Calculated properties

Compound & Symmetry & Case & Theory & Result & observed \\
\hline
mercury cadmium telluride (HgCd$_4$Te$_5$) & R3m, No. 160 & - & HSE06+D3 & calculated E$_g$^dir 1.13 eV; density ρ 6.38 g/cm3; decomposition energy (negative if stable) 2 meV per atom & HgCd4Te5 (alloy, F-43m): band gap = 1.05 eV (300 K, optical transmission) \\
LuHf3NiIr3Bi4 & R3m & (02-21) surface, no spin & r2SCAN+rVV10 & surface energy per unit area 1.76 J m⁻² & - \\
lithium yttrium antimonide (Li$_3$YSb$_2$) & P-3m1, No. 164 & - & HSE06 hybrid DFT & calculated E$_g$^dir 1.36 eV; calculated SOC-corrected band gap 0.00 eV & - \\
SiPO$_3$N & P1, No. 1 & - & an optimally tuned hybrid & calculated VBM–CBM gap 8.90 eV & - \\
Al$_2$CdSiN$_4$ & Pmn2$_1$, No. 31 & temperature: 300, mass of: Al, mass: 69.7 & Boltzmann equation in r2SCAN+rVV10, with Al's mass set to 69.7 & relative coherence contribution to the lattice thermal conductivity at 300 K (BTE, r2SCAN, one element's mass changed) 0.25 %; relative weight of four-phonon processes in the scattering of heat-conducting phonons at 300 K after changing the mass of one atomic species (r2SCAN Boltzmann transport) 2.8 %; Λ$_{50}$ at 300 K (phonon BTE, r2SCAN, mass of one element changed) 652.8 nm; r2SCAN phonon thermal conductivity in the a direction at 300 K from Boltzmann transport theory with one element's mass artificially altered 51.44 W m⁻¹ K⁻¹; κ$_L$ along b at 300 K (r2SCAN, phonon BTE, modified mass for one element) 41.59 W m⁻¹ K⁻¹; phonon thermal conductivity in the c direction at 300 K from the BTE with r2SCAN force constants and one element assigned a different mass 50.55 W m⁻¹ K⁻¹ & - \\
Na3Cu3SeS2 & Cmcm & gap: HSE06, wavelength: 589, thickness: 500 & an independent-particle absorption spectrum with spin-orbit coupling (r2SCAN, with HSE06's shift) & calculated absorption onset relative to the band gap with spin–orbit coupling 0.00 eV; refractive index at 589 nm including spin-orbit coupling 2.62; Δn (589 nm, with SOC) 0.584 & - \\
gold aluminum telluride (AuAlTe$_2$) & Ibam, No. 72 & temperature: 300 & Boltzmann equation in PET-MAD, on a structure that the potential relaxed and DFT didn't & off-diagonal share of the lattice thermal conductivity at 300 K in an MLIP-based BTE calculation 4.17 %; four-phonon scattering fraction for heat-carrying phonons at 300 K (BTE, MLIP) 19.2 %; phonon MFP at 50% of cumulative κ$_L$ at 300 K from the Boltzmann transport equation with an MLIP 8.0 nm; κ$_{lat}$ (a axis, 300 K, MLIP-BTE) 1.40 W m⁻¹ K⁻¹; BTE-calculated LTC along the b axis at 300 K using a machine-learning force field (MLFF) 0.34 W m⁻¹ K⁻¹; c-axis lattice thermal conductivity at 300 K from the Boltzmann transport equation with a machine-learned potential 1.80 W m⁻¹ K⁻¹ & - \\
BaAcCoNiC4 & P41 & - & r2SCAN+rVV10 & calculated VBM–CBM gap 0.45 eV & - \\